Calculated properties

## CoAg, (112̄0)-oriented film, thickness ≈ 8 Å, Al substituted for the outermost Ag
RPBE results
workfunction: 4.15 eV

## CsCl-type ScRu(110) surface, 13.6 Å thick
PW91 results
workfunction: 4.14 eV

## L12 Fe3Ga (space group Pm-3m), (111) surface, 8.3 Å film
GGA-PBEsol results
workfunction: 4.94 eV

## Ag₂CuSn(100) surface (space group Pmn2₁), 6.9 Å thick
GGA-PBEsol results
workfunction: 4.55 eV

## bcc Fe(001) surface (space group Im3̄m), 4.3 Å thick
PBE+rVV10L results
workfunction: 3.86 eV
experiment: work function 4.67 eV ((001) face)

## BeSiP₂(112̄0) surface (space group R3m), 9.0 Å thick
GGA-PBEsol results
remark: doubtful
workfunction: 5.31 eV

## Cu₂Al₃(101̄0) surface (space group P3̄m1), 10.8 Å thick
GGA-PBE results
workfunction: 4.53 eV

## TiPtSi₂, (010)-oriented film, film thickness ~9 Å, plane indexed on the ordered lattice, Ge replacing the outermost Si atoms
GGA-PBE results
workfunction: 4.55 eV

## rhombohedral Sb(0001) surface, 11.1 Å thick
GGA-PBEsol results
remark: doubtful
workfunction: 4.45 eV
experiment: Sb (R-3m): work function 4.7 eV

## Ta₂PdSe₆, Cl dopant on a Se site (site 3 of 3) in a sheet, 8.33% Cl-doped
GGA-PBEsol results
remark: doubtful
workfunction: 4.80 eV

## BiNbC₂ (space group R3m), freestanding sheet, 2 layers thick
vdW-DF results
remark: doubtful: the k-points may have missed a band edge, or a crossing of bands
workfunction: 5.68 eV

## LuZrSb(100) surface (space group I4/mmm), 6.4 Å thick
r²SCAN results
workfunction: 3.55 eV

## trigonal Te (space group P3121), (0001) surface, 8.0 Å film
HSE results
workfunction: 5.14 eV
experiment: Te (P3121): work function 5 eV (photoelectric)

## TiMoN₂(101̄0) surface (space group P3̄m1), 4.9 Å thick
GGA-PBEsol results
workfunction: 4.39 eV

## γ''-Ni3Nb (space group I4/mmm), (100) surface, 5.5 Å film
r²SCAN results
workfunction: 4.47 eV

## HfSe₂, P dopant on a Se site in a sheet, 12.5% P-doped, at an in-plane biaxial strain of -0.8%
GGA-PBE results
workfunction: 5.85 eV

## PdNiSi2 (space group Pmn21), (100) surface, 10.2 Å film
DFT-LDA results
workfunction: 4.79 eV

## Pt₂SSe₂Te(010) surface (space group Cm), 7.6 Å thick
r²SCAN results
workfunction: 5.12 eV

## ZrTiN₂(110) surface (space group P4/mmm), 6.7 Å thick
rVV10 results
workfunction: 2.69 eV

## β-NiAs₂(100) surface, 7.1 Å thick
GGA-PBE results
workfunction: 4.78 eV

## Ba₃Al₂Si₂(010) surface (space group Immm), 10.2 Å thick
vdW-DF-cx results
workfunction: 1.29 eV

## Co₂NiCu₂(001) surface (space group Immm), 18.6 Å thick
GGA-PBEsol results
workfunction: 4.39 eV

## ZrTiSi2, (100) film, about 7 Å thick (on the ordered crystal's own axes), with Ta for the outermost Ti
RPBE results
workfunction: 3.74 eV

## CdI2-type NiTe₂(101̄0) surface, 6.7 Å thick
r2SCAN+rVV10 results
workfunction: 5.16 eV
experiment: NiTe2 (P-3m1): work function 4.5 eV (single crystal, (0001) face, 300 K, low-energy cutoff in two-photon photoemission)